{"formula": "cubic Zr3N4", "case": "Re_{Zr}, 1 in 12", "xc": "HSE06", "remark": "doubtful: it includes the strain energy of another functional's geometry", "substitution energy [eV]": 5.87}
{"formula": "Sr2TeSe5", "sg": "Cmm2, orthorhombic", "xc": "HSE06", "ρ_calc [g cm⁻³]": 5.375, "mean nearest-neighbour distance [angstrom]": 2.676, "cell parameter a [angstrom]": 10.26, "cell parameter along the b axis [angstrom]": 10.37, "unit-cell edge length c [angstrom]": 4.052, "mean nearest-neighbour (NN) separation for tellurium [angstrom]": 2.559}
{"formula": "YLuAu6", "sg": "Pmm2", "xc": "LDA (VWN)", "remark": "doubtful: it includes the strain energy of another functional's geometry", "YAu3–LuAu3 mixing energy (Pmmn endmembers as reference) [meV/atom]": 1.546}
{"formula": "ZrTaCSn", "sg": "P-3m1", "case": "(10-10) surface, 11.4 Å film", "xc": "HSE12s", "theoretical band gap [eV]": 0.00}
{"formula": "KCl", "case": "neutral V_{K}, 32-atom cell, K-rich", "xc": "PBEsol", "formation energy [eV]": 5.33}
{"formula": "Ti5Mo3 (1 1 0)", "sg": "P4/mmm, tetragonal", "case": "6.7 Å film", "xc": "LDA", "theoretical band gap [eV]": 0.00, "observed": "bulk Ti0.625Mo0.375 (alloy, bcc, Im-3m): band gap 0 eV (a metal, no gap)"}
{"formula": "Sn4S5SeTe2", "sg": "Pm, monoclinic", "case": "Cl_{S} (site 5 of 5), 1 in 10", "xc": "optPBE-vdW", "remark": "doubtful: it includes the strain energy of another functional's geometry", "substitution energy [eV]": -0.60}
{"formula": "W2Ni5Pt", "sg": "C2, monoclinic", "case": "middle pair", "xc": "PET-OMat-S (machine-learned potential)", "pair interaction energy (negative = attractive) [eV]": -0.385}
{"formula": "RbLaW2O8", "sg": "C2/m, monoclinic", "case": "S_{O} (site 4 of 5), 1 in 16", "xc": "HSE06", "theoretical largest energy gap near the Fermi level [eV]": 3.820, "theoretical energy gap between occupied and unoccupied states [eV]": 3.820}
{"formula": "Nb4Co3IrPb4", "sg": "P-43m, cubic", "xc": "MS2", "V/N [Å³/atom]": 18.6}
{"formula": "Co2AlSi2", "sg": "P-3m1, trigonal", "case": "Nb_{Co}, 1 in 12", "xc": "LDA", "D(E) averaged from about 0.4 eV below to about 0.4 eV above EF [states/eV per atom]": 0.324}
{"formula": "Pt7Pd", "sg": "Fm-3m, cubic", "case": "Au_{Pt} (next to 12 Pt), 1 in 28", "xc": "optB86b-vdW", "D(E) averaged from about 0.4 eV below to about 0.4 eV above EF [states/eV per atom]": 1.542}
{"formula": "CuGeAsTe", "sg": "R3m, rhombohedral", "case": "C_{As}, 1 in 7", "xc": "HSE06", "D(E) averaged from about 0.4 eV below to about 0.4 eV above EF [states/eV per atom]": 0.202}
{"formula": "Fe5Pt4Ni7", "sg": "Pmmm, orthorhombic", "xc": "MACE-MPA-0 (machine-learned potential)", "formation energy per atom [eV atom⁻¹]": -0.16}
{"formula": "MgCd2Zn3S6 (10-10)", "sg": "P31m, trigonal", "case": "17.6 Å film", "xc": "r2SCAN", "γ_surf [J/m2]": 0.41}
{"formula": "wurtzite CdO", "xc": "r2SCAN", "V/N [Å³/atom]": 16.2, "observed": "CdO (Fm-3m): volume 12.95 Å³/atom (diffraction)"}
{"formula": "Zr2NiPt", "sg": "Pmc21, orthorhombic", "xc": "AM05", "D(E) averaged from about 0.4 eV below to about 0.4 eV above EF [states/eV per atom]": 0.850}
{"formula": "Mg2Cd3ZnSe6", "sg": "Cm", "xc": "r2SCAN0", "theoretical largest energy gap near the Fermi level [eV]": 3.277, "theoretical energy gap between occupied and unoccupied states [eV]": 3.277}
{"formula": "HfPtSe2Te2", "case": "neutral Hf vacancy in a sheet, 36-atom cell", "xc": "r2SCAN", "distance between the outermost atomic planes [angstrom]": 3.484, "average outward breathing displacement of the defect's nearest neighbours [angstrom]": -0.144, "maximum change in position of a host atom [angstrom]": 1.095}
{"formula": "Al2PN", "sg": "Cm, monoclinic", "xc": "PBEsol", "cell parameter a [angstrom]": 6.063, "cell parameter along the b axis [angstrom]": 10.37, "unit-cell edge length c [angstrom]": 5.580, "conventional unit-cell parameter β [degrees]": 90.21}
{"formula": "MgCoNi2N", "sg": "P4/mmm, tetragonal", "case": "neutral V_{N}, 30-atom cell", "xc": "r2SCAN", "average outward breathing displacement of the defect's nearest neighbours [angstrom]": -0.064, "maximum change in position of a host atom [angstrom]": 0.088}
{"formula": "InGa2As2Sb", "sg": "Imm2", "case": "(100) surface, 8.4 Å film", "xc": "PBEsol", "E_vac − E_VBM [eV]": 4.76}
{"formula": "Ba2Zr3O8", "sg": "C2/m, monoclinic", "xc": "r2SCAN", "remark": "doubtful", "orientationally averaged effective hole mass (harmonic average) [m₀]": 2.858}
{"formula": "Zr2HF", "sg": "P-4m2, tetragonal", "xc": "r2SCAN", "remark": "doubtful: the cell and its end members may not have kept one structure", "ZrH–ZrF mixing energy (P42/mmc endmembers as reference) [meV/atom]": -44.72}